calcium dioxide in Immm
functional: HSE06
calculated smallest direct band-gap energy E_g,dir: 4.66 eV

CsMoO2F3 in Imma
functional: HSE06
calculated smallest direct band-gap energy E_g,dir: 5.17 eV

BeAlBO4 in Pc
functional: HSE06
calculated smallest direct band-gap energy E_g,dir: 8.06 eV
ρ_calc: 3.08 g/cm^3
energy relative to the most stable decomposition products: 49 meV/atom

alpha-plumbous fluoride, spin-paired calculation
functional: r²SCAN+rVV10
calculated smallest direct band-gap energy E_g,dir: 4.93 eV
measured: PbF2 (Fm-3m): band gap = 5.84 eV (298 K, reflectance)